Relaxed structures from a DFT study of Ca on Pb's site in PbSe (Fm-3m)

They can include metastable forms and reference structures, such as a clean host or a free molecule. Learned potentials proposed many of the starting structures, and made any amorphous part.

A periodic cell (CaPb26Se27), relaxed in r2SCAN+rVV10:
54
Lattice="9.2109 0 -9.2109 0 9.2109 -9.2109 9.2109 9.2109 0" pbc="T T T"
Se 9.208 9.209 -15.419
Se 12.281 12.28 -15.361
Se 15.352 15.349 -15.36
Pb 12.284 15.351 -15.352
Pb 9.215 3.074 -12.271
Pb 6.149 6.137 -12.28
Se 9.21 6.133 -12.284
Se 6.139 9.208 -12.296
Pb 9.202 9.211 -12.293
Se 12.292 9.211 -12.295
Se 9.213 12.285 -12.28
Pb 12.282 12.28 -12.285
Se 15.353 12.281 -12.288
Pb 9.222 15.351 -12.268
Se 12.282 15.351 -12.29
Se 9.214 2.996 -9.217
Pb 6.155 3.075 -9.217
Pb 12.268 3.075 -9.217
Se 6.15 6.135 -9.222
Pb 9.216 6.123 -9.21
Se 12.271 6.135 -9.219
Se 3.009 9.21 -9.225
Pb 6.135 9.211 -9.229
Se 9.213 9.207 -9.22
Pb 12.292 9.214 -9.201
Se 15.414 9.213 -9.208
Se 6.152 12.287 -9.217
Pb 9.214 12.303 -9.215
Se 12.276 12.285 -9.217
Pb 6.156 15.353 -9.206
Se 9.211 15.423 -9.22
Pb 12.277 15.352 -9.211
Pb 9.208 3.073 -6.158
Se 3.07 6.138 -6.15
Se 9.212 6.133 -6.159
Se 9.215 12.285 -6.154
Pb 6.148 0.002 -6.148
Pb 3.072 3.073 -6.143
Se 6.143 3.072 -6.148
Pb 6.147 6.144 -6.14
Pb 3.079 9.214 -6.136
Se 6.135 9.211 -6.142
Pb 9.224 9.212 -6.138
Se 12.289 9.208 -6.141
Pb 6.139 12.279 -6.144
Pb 9.215 15.352 -6.149
Pb 3.07 0.002 -3.07
Se 3.075 3.071 -3.078
Pb 6.145 3.071 -3.073
Pb 3.081 6.145 -3.068
Se 6.143 6.14 -3.077
Pb 6.134 9.214 -3.079
Se 9.218 9.212 -3.014
Ca 9.212 9.211 -0.005

A periodic cell (CaPb26Se27, charge +2), relaxed in r2SCAN+rVV10:
54
Lattice="9.2109 0 -9.2109 0 9.2109 -9.2109 9.2109 9.2109 0" pbc="T T T"
Se 8.616 9.214 -16.094
Pb 12.274 9.214 -15.307
Se 12.235 12.269 -15.346
Pb 15.29 12.352 -15.294
Se 15.292 15.353 -15.296
Se 9.209 6.161 -12.328
Pb 9.225 9.213 -12.267
Se 12.278 9.211 -12.268
Pb 15.301 9.208 -12.291
Se 9.21 12.265 -12.323
Pb 12.273 12.303 -12.274
Se 12.281 15.371 -12.281
Pb 6.136 6.089 -12.222
Pb 6.138 12.328 -12.221
Se 15.35 12.262 -12.23
Se 6.147 9.208 -12.078
Se 9.364 9.211 -9.372
Se 9.285 3.014 -9.283
Pb 9.268 6.041 -9.281
Pb 9.273 12.381 -9.277
Se 9.283 15.409 -9.286
Pb 6.218 3.127 -9.15
Pb 3.123 6.088 -9.21
Se 6.204 6.119 -9.158
Se 12.32 6.16 -9.207
Se 3.199 9.21 -9.187
Pb 6.165 9.209 -9.165
Pb 12.252 9.21 -9.228
Pb 3.124 12.331 -9.209
Se 6.204 12.306 -9.156
Se 12.326 12.262 -9.205
Pb 6.212 15.292 -9.157
Se 16.093 9.209 -8.62
Pb 9.15 3.134 -6.219
Se 9.154 6.119 -6.205
Pb 9.153 9.212 -6.175
Se 9.158 12.301 -6.203
Pb 9.145 15.294 -6.224
Se 6.084 3.072 -6.084
Pb 6.076 6.07 -6.087
Pb 12.214 6.095 -6.142
Se 3.019 6.16 -6.135
Se 12.067 9.215 -6.141
Pb 12.219 12.333 -6.138
Se 5.945 9.211 -5.955
Pb 15.005 9.212 -5.805
Se 9.193 9.213 -3.202
Se 3.071 3.052 -3.068
Pb 3.062 6.118 -3.063
Pb 9.205 6.094 -3.133
Pb 12.274 9.212 -3.072
Pb 9.208 12.331 -3.129
Se 6.138 6.155 -3.025
Ca 9.585 9.212 -0.379

A periodic cell (CaPb63Se64), relaxed in r2SCAN+rVV10:
128
Lattice="-12.2813 0 12.2813 0 12.2813 12.2813 -12.2813 12.2813 0" pbc="T T T"
Pb -3.061 3.065 0.003
Pb -6.139 6.142 0.003
Pb -9.219 9.22 0.005
Ca -12.28 12.282 0.003
Se -12.285 12.283 3
Pb -6.14 3.072 3.071
Se -3.07 3.072 3.073
Pb 0.001 3.065 3.065
Pb -9.21 6.142 3.074
Se -6.14 6.142 3.072
Pb -3.07 6.143 3.073
Pb -12.279 9.22 3.066
Se -9.21 9.211 3.074
Pb -6.139 9.213 3.074
Pb -15.343 12.283 3.066
Pb -9.217 12.283 3.067
Pb -9.212 3.073 6.143
Se -6.14 3.07 6.143
Pb -3.069 3.072 6.143
Pb -12.28 6.141 6.144
Se -9.211 6.142 6.143
Pb -6.14 6.143 6.143
Se -3.069 6.141 6.143
Pb -15.349 9.211 6.145
Se -12.28 9.211 6.142
Pb -9.21 9.213 6.145
Se -6.14 9.213 6.144
Pb -3.068 9.213 6.146
Pb -18.421 12.282 6.144
Se -15.352 12.282 6.142
Pb -12.28 12.283 6.134
Se -9.208 12.283 6.142
Pb -6.139 12.282 6.144
Se -12.281 15.354 6.14
Pb -9.211 15.352 6.143
Pb -12.28 18.423 6.144
Pb -12.281 3.064 9.223
Se -9.21 3.072 9.213
Pb -6.14 3.073 9.214
Pb -15.351 6.142 9.214
Se -12.28 6.139 9.218
Pb -9.209 6.143 9.213
Se -6.14 6.141 9.214
Pb -3.07 6.142 9.214
Pb -18.42 9.211 9.216
Se -15.351 9.213 9.214
Pb -12.28 9.211 9.215
Se -9.209 9.212 9.214
Pb -6.138 9.213 9.216
Se -3.069 9.211 9.215
Pb -21.499 12.283 9.223
Se -18.422 12.282 9.213
Pb -15.354 12.282 9.211
Se -12.281 12.283 9.203
Pb -9.209 12.283 9.213
Se -6.137 12.283 9.213
Pb -3.062 12.282 9.222
Se -15.351 15.351 9.213
Pb -12.28 15.354 9.212
Se -9.21 15.352 9.213
Pb -6.14 15.353 9.214
Se -12.28 18.425 9.218
Pb -9.209 18.423 9.214
Pb -12.279 21.501 9.226
Se -12.28 2.999 12.284
Pb -9.219 3.065 12.284
Se -15.347 6.139 12.284
Pb -12.281 6.132 12.285
Se -9.215 6.14 12.283
Se -18.424 9.211 12.285
Pb -15.351 9.211 12.286
Se -12.28 9.197 12.285
Pb -9.207 9.211 12.285
Se -6.136 9.211 12.285
Se -21.565 12.283 12.28
Pb -18.432 12.284 12.285
Se -15.362 12.283 12.284
Pb -12.28 12.282 12.285
Se -9.198 12.282 12.285
Pb -6.13 12.283 12.285
Se -2.995 12.283 12.289
Se -18.425 15.355 12.283
Pb -15.353 15.355 12.284
Se -12.281 15.368 12.284
Pb -9.209 15.355 12.284
Se -6.137 15.354 12.283
Pb -18.421 18.423 12.284
Se -15.346 18.425 12.284
Pb -12.28 18.434 12.285
Se -9.214 18.426 12.284
Pb -15.34 21.501 12.286
Se -12.28 21.565 12.284
Se -12.281 6.14 15.35
Se -15.351 9.212 15.356
Pb -12.28 9.211 15.358
Se -9.21 9.213 15.355
Se -18.423 12.282 15.357
Pb -15.352 12.283 15.357
Se -12.28 12.282 15.367
Pb -9.207 12.283 15.358
Se -6.139 12.282 15.356
Se -21.492 15.354 15.354
Pb -18.422 15.352 15.353
Se -15.352 15.352 15.354
Pb -12.281 15.355 15.357
Se -9.21 15.351 15.354
Pb -21.491 18.423 15.355
Se -18.421 18.423 15.353
Pb -15.35 18.422 15.355
Se -12.281 18.425 15.35
Pb -18.42 21.493 15.356
Se -15.351 21.492 15.356
Se -12.28 9.211 18.43
Se -15.353 12.283 18.428
Pb -12.281 12.283 18.436
Se -9.209 12.282 18.426
Se -18.421 15.351 18.424
Pb -15.35 15.352 18.424
Se -12.281 15.354 18.428
Se -21.492 18.423 18.425
Pb -18.421 18.423 18.425
Se -15.35 18.423 18.424
Pb -21.491 21.492 18.426
Se -18.421 21.494 18.426
Se -15.351 15.353 21.495
Se -18.421 18.423 21.495
Se -21.491 21.492 21.496
Se -12.276 12.282 21.569

A periodic cell (CaPb26Se27), relaxed in HSE06:
54
Lattice="9.2109 0 -9.2109 0 9.2109 -9.2109 9.2109 9.2109 0" pbc="T T T"
Se 9.208 9.209 -15.419
Se 12.281 12.28 -15.361
Se 15.352 15.349 -15.36
Pb 12.284 15.351 -15.352
Pb 9.215 3.074 -12.271
Pb 6.149 6.137 -12.28
Se 9.21 6.133 -12.284
Se 6.139 9.208 -12.296
Pb 9.202 9.211 -12.293
Se 12.292 9.211 -12.295
Se 9.213 12.285 -12.28
Pb 12.282 12.28 -12.285
Se 15.353 12.281 -12.288
Pb 9.222 15.351 -12.268
Se 12.282 15.351 -12.29
Se 9.214 2.996 -9.217
Pb 6.155 3.075 -9.217
Pb 12.268 3.075 -9.217
Se 6.15 6.135 -9.222
Pb 9.216 6.123 -9.21
Se 12.271 6.135 -9.219
Se 3.009 9.21 -9.225
Pb 6.135 9.211 -9.229
Se 9.213 9.207 -9.22
Pb 12.292 9.214 -9.201
Se 15.414 9.213 -9.208
Se 6.152 12.287 -9.217
Pb 9.214 12.303 -9.215
Se 12.276 12.285 -9.217
Pb 6.156 15.353 -9.206
Se 9.211 15.423 -9.22
Pb 12.277 15.352 -9.211
Pb 9.208 3.073 -6.158
Se 3.07 6.138 -6.15
Se 9.212 6.133 -6.159
Se 9.215 12.285 -6.154
Pb 6.148 0.002 -6.148
Pb 3.072 3.073 -6.143
Se 6.143 3.072 -6.148
Pb 6.147 6.144 -6.14
Pb 3.079 9.214 -6.136
Se 6.135 9.211 -6.142
Pb 9.224 9.212 -6.138
Se 12.289 9.208 -6.141
Pb 6.139 12.279 -6.144
Pb 9.215 15.352 -6.149
Pb 3.07 0.002 -3.07
Se 3.075 3.071 -3.078
Pb 6.145 3.071 -3.073
Pb 3.081 6.145 -3.068
Se 6.143 6.14 -3.077
Pb 6.134 9.214 -3.079
Se 9.218 9.212 -3.014
Ca 9.212 9.211 -0.005

A periodic cell (CaPb26Se27, charge +2), relaxed in HSE06:
54
Lattice="9.2109 0 -9.2109 0 9.2109 -9.2109 9.2109 9.2109 0" pbc="T T T"
Se 8.594 9.214 -16.105
Pb 12.314 9.213 -15.304
Se 12.232 12.268 -15.347
Pb 15.285 12.363 -15.289
Se 15.291 15.358 -15.293
Pb 9.209 3.127 -12.333
Se 9.208 6.16 -12.329
Se 12.276 9.212 -12.27
Pb 15.295 9.21 -12.326
Se 9.21 12.264 -12.324
Pb 12.273 12.309 -12.276
Se 12.282 15.376 -12.281
Pb 9.23 9.211 -12.229
Pb 6.137 12.336 -12.221
Se 15.351 12.264 -12.228
Pb 15.345 15.293 -12.222
Se 6.14 9.208 -12.083
Se 9.356 9.211 -9.363
Se 9.284 3.023 -9.283
Pb 9.273 6.038 -9.286
Pb 9.278 12.384 -9.282
Se 9.283 15.4 -9.284
Pb 12.326 3.126 -9.211
Se 6.207 6.121 -9.156
Se 12.323 6.159 -9.207
Se 3.203 9.21 -9.193
Pb 6.153 9.209 -9.184
Pb 12.219 9.211 -9.235
Se 6.207 12.304 -9.154
Se 12.328 12.263 -9.206
Pb 12.324 15.294 -9.214
Pb 6.227 3.147 -9.144
Pb 6.22 15.272 -9.149
Se 16.104 9.21 -8.599
Pb 9.142 3.153 -6.229
Se 9.154 6.119 -6.208
Pb 9.173 9.212 -6.162
Se 9.156 12.301 -6.207
Pb 9.137 15.275 -6.234
Se 6.082 3.065 -6.08
Pb 6.071 6.059 -6.082
Pb 12.214 6.087 -6.142
Se 3.016 6.16 -6.137
Se 12.072 9.216 -6.133
Pb 12.217 12.34 -6.138
Se 5.958 9.212 -5.968
Pb 15.011 9.211 -5.81
Se 9.199 9.214 -3.206
Se 3.073 3.047 -3.068
Pb 3.062 6.113 -3.065
Pb 9.207 6.088 -3.124
Pb 12.272 9.211 -3.07
Se 6.139 6.155 -3.022
Ca 9.58 9.211 -0.372

A periodic cell (CaPb26Se27), relaxed in DD-RSH-CAM:
54
Lattice="9.2109 0 -9.2109 0 9.2109 -9.2109 9.2109 9.2109 0" pbc="T T T"
Se 9.208 9.209 -15.419
Se 12.281 12.28 -15.361
Se 15.352 15.349 -15.36
Pb 12.284 15.351 -15.352
Pb 9.215 3.074 -12.271
Pb 6.149 6.137 -12.28
Se 9.21 6.133 -12.284
Se 6.139 9.208 -12.296
Pb 9.202 9.211 -12.293
Se 12.292 9.211 -12.295
Se 9.213 12.285 -12.28
Pb 12.282 12.28 -12.285
Se 15.353 12.281 -12.288
Pb 9.222 15.351 -12.268
Se 12.282 15.351 -12.29
Se 9.214 2.996 -9.217
Pb 6.155 3.075 -9.217
Pb 12.268 3.075 -9.217
Se 6.15 6.135 -9.222
Pb 9.216 6.123 -9.21
Se 12.271 6.135 -9.219
Se 3.009 9.21 -9.225
Pb 6.135 9.211 -9.229
Se 9.213 9.207 -9.22
Pb 12.292 9.214 -9.201
Se 15.414 9.213 -9.208
Se 6.152 12.287 -9.217
Pb 9.214 12.303 -9.215
Se 12.276 12.285 -9.217
Pb 6.156 15.353 -9.206
Se 9.211 15.423 -9.22
Pb 12.277 15.352 -9.211
Pb 9.208 3.073 -6.158
Se 3.07 6.138 -6.15
Se 9.212 6.133 -6.159
Se 9.215 12.285 -6.154
Pb 6.148 0.002 -6.148
Pb 3.072 3.073 -6.143
Se 6.143 3.072 -6.148
Pb 6.147 6.144 -6.14
Pb 3.079 9.214 -6.136
Se 6.135 9.211 -6.142
Pb 9.224 9.212 -6.138
Se 12.289 9.208 -6.141
Pb 6.139 12.279 -6.144
Pb 9.215 15.352 -6.149
Pb 3.07 0.002 -3.07
Se 3.075 3.071 -3.078
Pb 6.145 3.071 -3.073
Pb 3.081 6.145 -3.068
Se 6.143 6.14 -3.077
Pb 6.134 9.214 -3.079
Se 9.218 9.212 -3.014
Ca 9.212 9.211 -0.005

A periodic cell (CaPb26Se27, charge +2), relaxed in DD-RSH-CAM:
54
Lattice="9.2109 0 -9.2109 0 9.2109 -9.2109 9.2109 9.2109 0" pbc="T T T"
Se 8.6 9.215 -16.104
Pb 12.29 9.213 -15.302
Se 12.232 12.267 -15.347
Pb 15.288 12.358 -15.291
Se 15.292 15.359 -15.294
Pb 9.209 3.124 -12.332
Se 9.208 6.161 -12.33
Se 12.275 9.212 -12.269
Pb 15.293 9.209 -12.304
Se 9.209 12.263 -12.324
Pb 12.274 12.309 -12.276
Se 12.282 15.378 -12.28
Pb 9.231 9.212 -12.247
Pb 6.137 12.332 -12.221
Se 15.352 12.262 -12.227
Pb 15.345 15.296 -12.223
Se 6.144 9.207 -12.077
Se 9.363 9.211 -9.371
Se 9.284 3.015 -9.283
Pb 9.271 6.041 -9.285
Pb 9.276 12.381 -9.28
Se 9.283 15.408 -9.284
Pb 12.326 3.122 -9.211
Se 6.204 6.12 -9.157
Se 12.324 6.16 -9.207
Se 3.207 9.209 -9.188
Pb 6.17 9.209 -9.17
Pb 12.236 9.21 -9.235
Se 6.205 12.306 -9.155
Se 12.33 12.262 -9.206
Pb 6.219 15.284 -9.151
Pb 12.324 15.296 -9.213
Pb 6.226 3.134 -9.145
Se 16.103 9.209 -8.605
Pb 9.144 3.14 -6.227
Se 9.155 6.118 -6.206
Pb 9.158 9.212 -6.179
Se 9.158 12.302 -6.205
Pb 9.138 15.287 -6.233
Se 6.083 3.064 -6.082
Pb 6.072 6.064 -6.084
Pb 12.215 6.09 -6.142
Se 3.015 6.161 -6.137
Se 12.066 9.216 -6.135
Pb 12.218 12.338 -6.138
Se 5.949 9.212 -5.96
Pb 15.012 9.211 -5.811
Se 9.194 9.214 -3.21
Se 3.072 3.045 -3.068
Pb 3.062 6.113 -3.066
Pb 9.207 6.091 -3.123
Pb 12.273 9.211 -3.069
Se 6.14 6.156 -3.022
Ca 9.584 9.211 -0.376
